First-principles data

DFT-PBEsol predicts that MnSc<sub>2</sub>Mg (P4/mmm) has a V/N of 19.3 Å3/atom.

DFT-PBEsol predicts that In<sub>5</sub>N<sub>2</sub>AsSb<sub>2</sub> (Cm) has a V/N of 24.2 Å3/atom.

DFT (r2SCAN) predicts that Pd<sub>2</sub>ScY (Immm) has a V/N of 19.7 Å3/atom.

DFT-PBEsol gives L12 TiCo3 (Pm-3m) a V/N of 11.2 Å3/atom. Experiment gives it a volume of 11.38 Å³/atom (diffraction).

hybrid DFT (HSE06) predicts that Cu4Si2Te5Se (P1) has a V/N of 25.3 Å3/atom.

hybrid DFT (HSE06) predicts that Gd2S3-type yttrium oxide (Pnma) has a V/N of 12.7 Å3/atom. In experiments on Y2O3 (Ia-3), the volume is 14.90 Å³/atom (295 K, diffraction).

MACE-MPA-0 (machine-learned potential) gives Ti2W3 (R-3m) a V/N of 16.2 Å3/atom.

PET-MAD-S 1.6 (machine-learned potential) gives Sn<sub>2</sub>BaTe<sub>3</sub> (Pmc2<sub>1</sub>) a V/N of 36.2 Å3/atom.

PET-OMAD-S (machine-learned potential) gives BiCdRbBr<sub>2</sub>Cl<sub>4</sub> (C2) a V/N of 34.3 Å3/atom.

SevenNet-0 (machine-learned potential) predicts that Co3Si2Ge2 (Cm) has a V/N of 13.3 Å3/atom.

PET-OMat-S (machine-learned potential) predicts that Zn<sub>4</sub>Cd<sub>2</sub>STe<sub>2</sub>Se<sub>3</sub> (Cm) has a V/N of 27.0 Å3/atom.

MACE-MPA-0 (machine-learned potential) predicts that Ni<sub>6</sub>VNb (Pmm2) has a V/N of 11.9 Å3/atom.